| Compound | Space group | Case | Method | Remark | Result | lab value |
|---|---|---|---|---|---|---|
| Ti (titanium) | Fm-3m | - | GGA-PBEsol | - | C44 57.47 GPa; Voigt-Reuss-Hill Poisson ratio ν_VRH 0.355; longitudinal sound velocity vl (polycrystalline) 5.861 km s⁻¹; polycrystalline transverse sound velocity 2.781 km s⁻¹; ΘD (elastic) 364.5 K | Ti (P63/mmc): Poisson's ratio = 0.32 (commercially pure), longitudinal speed of sound = 6.07 km/s (polycrystal, 295 K), transverse speed of sound = 3125 m/s (298 K); Ti (phase not stated): Debye temperature = 420 K (low temperature limit) |
| alpha-IrSn4 | - | - | PET-OMat-S (machine-learned potential) | - | C44 41.19 GPa; Voigt-Reuss-Hill Poisson ratio ν_VRH 0.308; longitudinal sound velocity vl (polycrystalline) 3.513 km s⁻¹; polycrystalline transverse sound velocity 1.850 km s⁻¹; ΘD (elastic) 213.5 K | Debye temperature = 255 K (single crystal, calorimetric, low-temperature specific heat) |
| CaFeO6Sb2 | R3 | - | PET-OMat-S (machine-learned potential) | - | C44 43.06 GPa; Voigt-Reuss-Hill Poisson ratio ν_VRH 0.284; longitudinal sound velocity vl (polycrystalline) 4.761 km s⁻¹; polycrystalline transverse sound velocity 2.614 km s⁻¹; ΘD (elastic) 360.3 K | - |
| BiFeO6SnSr | R3 | lattice fixed to that of SrBiFeTiO6 | HSE | - | C44 80.63 GPa; maximum site-projected spin moment 4.164 μ_B; Voigt-Reuss-Hill Poisson ratio ν_VRH 0.309; longitudinal sound velocity vl (polycrystalline) 6.015 km s⁻¹; polycrystalline transverse sound velocity 3.163 km s⁻¹; ΘD (elastic) 455.6 K | - |
| Ru7Mn3 | P3m1 | - | PET-OMat-S (machine-learned potential) | - | C44 148.1 GPa; Voigt-Reuss-Hill Poisson ratio ν_VRH 0.271; longitudinal sound velocity vl (polycrystalline) 6.734 km s⁻¹; polycrystalline transverse sound velocity 3.773 km s⁻¹; ΘD (elastic) 532.7 K | - |
| AuLa6Pt2 | P-31m | - | PET-OMat-S (machine-learned potential) | - | C44 11.35 GPa; Voigt-Reuss-Hill Poisson ratio ν_VRH 0.403; longitudinal sound velocity vl (polycrystalline) 2.589 km s⁻¹; polycrystalline transverse sound velocity 1.045 km s⁻¹; ΘD (elastic) 107.1 K | - |
| CdCuSe4Ti | I-4 | - | MACE-MPA-0 (machine-learned potential) | doubtful: it relaxed to a cell whose proportions differ from the given one's by over 8% | C44 9.89 GPa; Voigt-Reuss-Hill Poisson ratio ν_VRH 0.290; longitudinal sound velocity vl (polycrystalline) 2.409 km s⁻¹; polycrystalline transverse sound velocity 1.310 km s⁻¹; ΘD (elastic) 145.5 K | - |
| CFeGaV | P6_3mc | - | MACE-MPA-0 (machine-learned potential) | - | C44 76.69 GPa; Voigt-Reuss-Hill Poisson ratio ν_VRH 0.312; longitudinal sound velocity vl (polycrystalline) 5.902 km s⁻¹; polycrystalline transverse sound velocity 3.086 km s⁻¹; ΘD (elastic) 457.3 K | - |
| CdTe4Zn3 | P-4m2 | - | MACE-MPA-0 (machine-learned potential) | - | C44 24.22 GPa; Voigt-Reuss-Hill Poisson ratio ν_VRH 0.320; longitudinal sound velocity vl (polycrystalline) 3.499 km s⁻¹; polycrystalline transverse sound velocity 1.802 km s⁻¹; ΘD (elastic) 190.2 K | - |
| Ag2Al4CoNi | P4mm | lattice fixed to that of Ru2CoNiAl4 | PET-OMat-S (machine-learned potential) | - | C44 111.2 GPa; Voigt-Reuss-Hill Poisson ratio ν_VRH 0.364; longitudinal sound velocity vl (polycrystalline) 6.194 km s⁻¹; polycrystalline transverse sound velocity 2.867 km s⁻¹; ΘD (elastic) 411.4 K | - |
| S2Se4Sn3 | P3m1 | - | PET-MAD-S 1.6+D3(BJ) (machine-learned potential) | - | C44 9.65 GPa; Voigt-Reuss-Hill Poisson ratio ν_VRH 0.275 | - |
| HgLiPS4 | I-4 | - | PET-MAD-S 1.6+D3(BJ) (machine-learned potential) | - | C44 17.38 GPa; Voigt-Reuss-Hill Poisson ratio ν_VRH 0.338; longitudinal sound velocity vl (polycrystalline) 3.395 km s⁻¹; polycrystalline transverse sound velocity 1.680 km s⁻¹; ΘD (elastic) 197.5 K | - |
| Be2Mg5S4Se3 | R3m | - | PET-MAD-S 1.6+D3(BJ) (machine-learned potential) | - | C44 16.38 GPa; Voigt-Reuss-Hill Poisson ratio ν_VRH 0.338; longitudinal sound velocity vl (polycrystalline) 5.609 km s⁻¹; polycrystalline transverse sound velocity 2.777 km s⁻¹; ΘD (elastic) 334.7 K | - |
| SSe7Sn3Zr | P3m1 | - | SevenNet-l3i5+D3(BJ) (machine-learned potential) | - | C44 8.78 GPa; Voigt-Reuss-Hill Poisson ratio ν_VRH 0.274 | - |
| BaSnV2O8 | P-3m1 | - | CHGNet 0.3.0 (machine-learned potential) | - | C44 10.41 GPa; Voigt-Reuss-Hill Poisson ratio ν_VRH 0.372; longitudinal sound velocity vl (polycrystalline) 4.114 km s⁻¹; polycrystalline transverse sound velocity 1.855 km s⁻¹; ΘD (elastic) 240.8 K | - |
| In4Al3As6Sb | R3m | - | PET-OMAD-S (machine-learned potential) | - | C44 23.18 GPa; Voigt-Reuss-Hill Poisson ratio ν_VRH 0.295; empirical Vickers hardness estimate 4.029 GPa; longitudinal sound velocity vl (polycrystalline) 4.317 km s⁻¹; polycrystalline transverse sound velocity 2.327 km s⁻¹; ΘD (elastic) 258.6 K | - |
| CoInMgZr | F-43m | - | optB86b-vdW | - | C44 66.80 GPa; Voigt-Reuss-Hill Poisson ratio ν_VRH 0.312; longitudinal sound velocity vl (polycrystalline) 4.924 km s⁻¹; polycrystalline transverse sound velocity 2.575 km s⁻¹; ΘD (elastic) 334.0 K | - |
| CuCN (copper(I) cyanide) | R3m | - | r2SCAN+D3(BJ) | - | C44 0.32 GPa | - |
| LuSiSm | I4/mmm | - | SevenNet-l3i5 (machine-learned potential) | - | C44 18.67 GPa; Voigt-Reuss-Hill Poisson ratio ν_VRH 0.345; longitudinal sound velocity vl (polycrystalline) 3.654 km s⁻¹; polycrystalline transverse sound velocity 1.775 km s⁻¹; ΘD (elastic) 201.5 K | - |
| GaPd4Pt4 | I4/mmm | lattice fixed to that of Pt4Ni4Ga | MACE-MPA-0 (machine-learned potential) | - | C44 162.5 GPa; Voigt-Reuss-Hill Poisson ratio ν_VRH 0.381; longitudinal sound velocity vl (polycrystalline) 5.574 km s⁻¹; polycrystalline transverse sound velocity 2.446 km s⁻¹; ΘD (elastic) 345.9 K | - |
| CoLaPb | P4/nmm | - | MACE-MPA-0 (machine-learned potential) | - | C44 10.41 GPa; Voigt-Reuss-Hill Poisson ratio ν_VRH 0.325 | - |
| Ga2Ni2Pb | P6_3/mmc | lattice fixed to that of Pt2PbGa2 | MACE-MPA-0 (machine-learned potential) | - | C44 31.46 GPa; Voigt-Reuss-Hill Poisson ratio ν_VRH 0.248; longitudinal sound velocity vl (polycrystalline) 2.963 km s⁻¹; polycrystalline transverse sound velocity 1.714 km s⁻¹; ΘD (elastic) 208.2 K | - |
| AlCu8 | I4/mmm | - | MACE-MPA-0 (machine-learned potential) | - | C44 81.68 GPa; Voigt-Reuss-Hill Poisson ratio ν_VRH 0.344; longitudinal sound velocity vl (polycrystalline) 4.821 km s⁻¹; polycrystalline transverse sound velocity 2.349 km s⁻¹; ΘD (elastic) 341.3 K | - |
| Ga2STe | P4/mmm | - | MACE-MPA-0 (machine-learned potential) | - | C44 20.36 GPa; Voigt-Reuss-Hill Poisson ratio ν_VRH 0.297; longitudinal sound velocity vl (polycrystalline) 4.066 km s⁻¹; polycrystalline transverse sound velocity 2.184 km s⁻¹; ΘD (elastic) 255.8 K | - |